Simulation summary

## ScInN2 in Pmmn, -2% uniaxial strain along [001]
r²SCAN results
distance from scandium to the furthest atom in its first coordination sphere: 2.318 Å
mean strain normal to the load axis: 0.481 %

## C₂NbTaW₂ in P3m1, no. 156
GGA-PBEsol results
bulk resistivity at room temperature: 10.9 μΩ·cm

## AsSe₂ in C2/m, no. 12
r2SCAN+D3(BJ) results
average volume per atom: 25.5 Å³ per atom

## LaLuTa2O8 in C2
HSE results
mean separation ⟨d⟩ between lutetium and its 8 closest neighbors: 2.372 Å
mean separation ⟨d⟩ between lanthanum and its 8 closest neighbors: 2.469 Å

## FeMn3B2 in Fmm2, +2% biaxial strain in the (001) plane
GGA-PBEsol results
average volume per atom: 8.6 Å³ per atom

## Cr4PtGaS8 in F-43m
r²SCAN results
formation energy per atom: -0.91 eV per atom

## As₂La₂O₂PdZn in P-4m2, no. 115
MACE-MPA-0 (machine-learned potential) results
remark: without LO-TO splitting
highest optical phonon frequency at Γ: 398 1/cm

## aluminum selenide in Cc, no. 9, +2% equibiaxial strain in (001)
GGA-PBEsol results
total energy per atom referenced to zero strain: 3.566 meV atom⁻¹
mean in-plane normal stress in the tension-positive convention: 1.069 GPa

## Cd2Sn2S3Se in Cm
GGA-PBEsol results
formation energy per atom: -0.49 eV per atom

## Pd4Al3 in Immm
PET-OMAD-S (machine-learned potential) results
θD from the mean sound velocity: 319.9 K

## AuBaGe in P6₃/mmc, no. 194
r²SCAN results
formation energy per atom: -0.72 eV per atom

## strontium zinc oxide in R-3m, no. 166, external pressure of 12 GPa
HSE results
unit-cell parameter a: 3.548 Å
lattice constant c: 17.85 Å
D_calc: 4.734 g/cc
nearest-neighbor distance averaged over all atoms: 1.888 Å
d_min(Zn–first shell): 1.715 Å
distance from zinc to the furthest atom in its first coordination sphere: 1.715 Å

## VW₂ in I4/mmm, no. 139
r2SCAN+SOC results
average volume per atom: 14.9 Å³ per atom

## AuSn2 in C2/c
GGA-PBEsol results
EPC constant λ: 0.722
electron MFP at room temperature: 7.131 nm

## AgGeInO₄ in I-4, no. 82
r²SCAN results
computed Eg^dir: 1.293 eV

## Hf₂MnPt₄V in Cmmm, no. 65
HSE results
computed Eg: 0.00 eV

## Ba3SrO4 in Cmmm
rigid-ion Morse (force field) results
average volume per atom: 19.8 Å³ per atom

## AlAs₃Ga₃P in P3m1, no. 156, -1% equibiaxial strain in (0001)
GGA-PBEsol results
min. optical phonon freq. at Γ (imag. as negative): 48.39 1/cm

## 3R-molybdenum disulfide in R3m, no. 160
r2SCAN+rVV10 results
remark: without LO-TO splitting
highest optical phonon frequency at Γ: 469 1/cm
experiment: MoS2 (P63/mmc): highest zone-centre phonon 470 cm⁻¹ (300 K, infrared reflectivity)

## F₂LiO₄Sb₃ in Amm2, no. 38
r²SCAN results
remark: doubtful
hole conductivity effective mass (directional harmonic mean): 2.196 m_0

## Cd₂MgO₅Zn₂ in R3m, no. 160
HSE results
formation energy per atom: -1.51 eV per atom

## Ag₅Nb in P4/mmm, no. 123
r²SCAN results
remark: without LO-TO splitting
highest optical phonon frequency at Γ: 184 1/cm

## strontium superoxide in P2/m, no. 10
r2SCAN+rVV10 results
average volume per atom: 14.5 Å³ per atom

## Cl₆CsInKY in R3, no. 146
r²SCAN results
remark: doubtful
hole conductivity effective mass (directional harmonic mean): 1.144 m_0